DFT results

AlGaP2 in P-4m2 was studied in DFT (PBEsol) (remark: doubtful), where its c-axis lattice thermal conductivity at room temperature equals 37.89 W/mK. ordered Ge0.25Si0.75 in P3m1, no. 156 was studied in DFT (PBEsol) (remark: doubtful), where its c-axis lattice thermal conductivity at room temperature equals 40.60 W/mK. As measured, Ge0.25Si0.75 (alloy, amorphous) has a thermal conductivity of 0.76 W/(m K) (film, differential 3-omega). Within DFT (PBEsol), ordered ZnS0.5Te0.5 in P3m1, no. 156 (remark: doubtful) is found to have a c-axis lattice thermal conductivity at room temperature of 7.493 W/mK. CdCl2-type cadmium(II) bromide (at 1 gigapascals) was studied in PBE+D3(BJ) (remark: doubtful), where its c-axis lattice thermal conductivity at room temperature equals 1.075 W/mK. Within DFT (PBEsol), wurtzite magnesium selenide in P63mc, no. 186 (at 6 gigapascals) (remark: doubtful) is found to have a c-axis lattice thermal conductivity at room temperature of 5.353 W/mK. GaAlAs2 in P3m1 (at 8 GPa) was studied in DFT (PBEsol) (remark: doubtful), where its c-axis lattice thermal conductivity at room temperature equals 23.20 W/mK. As measured, Al0.5Ga0.5As (alloy, F-43m) at ambient pressure has a thermal conductivity of 11 W/(m K) (alloy). TlInS2-III in P63/mmc was studied in DFT (PBEsol) (remark: doubtful), where its c-axis lattice thermal conductivity at room temperature equals 1.142 W/mK. Within DFT (PBEsol), Ge2Si in I41/amd (+1% biaxial strain in the (001) plane) (remark: doubtful) is found to have a c-axis lattice thermal conductivity at room temperature of 35.38 W/mK. 2H-NbLiS2 was studied in DFT (PBEsol) (remark: doubtful), where its c-axis lattice thermal conductivity at room temperature equals 3.817 W/mK. Within DFT (PBEsol), Ge5Si in P3m1 (+0.75% biaxial strain in the (11-20) plane) (remark: doubtful) is found to have a c-axis lattice thermal conductivity at room temperature of 28.38 W/mK. CdCl2 in R-3m was studied in PBE+D3(BJ) (remark: doubtful), where its c-axis lattice thermal conductivity at room temperature equals 0.708 W/mK and its mean phonon thermal conductivity κ_ph at room temperature, excluding phonon-isotope scattering equals 2.233 W/mK. Within DFT (PBEsol), defect chalcopyrite mercury gallium sulfide (remark: doubtful) is found to have a c-axis lattice thermal conductivity at room temperature of 3.236 W/mK. hexagonal zinc telluride in P63mc, no. 186 (-3.6% isotropic strain within the (0001) plane) was studied in DFT (PBEsol) (remark: doubtful), where its c-axis lattice thermal conductivity at room temperature equals 16.05 W/mK. In the lab, unstrained ZnTe (F-43m) shows a thermal conductivity of 18 W/(m K) (300 K). SnTiC2 in P-4m2, no. 115 was studied in DFT (PBEsol) (remark: doubtful), where its c-axis lattice thermal conductivity at room temperature equals 38.04 W/mK. Within DFT (PBEsol), ordered Sc0.5Ga0.5N in P3m1, no. 156 (remark: doubtful) is found to have a c-axis lattice thermal conductivity at room temperature of 38.77 W/mK. lanthanum sesquiselenide in P-3m1, no. 164 was studied in DFT (PBEsol) (remark: doubtful), where its c-axis lattice thermal conductivity at room temperature equals 1.923 W/mK.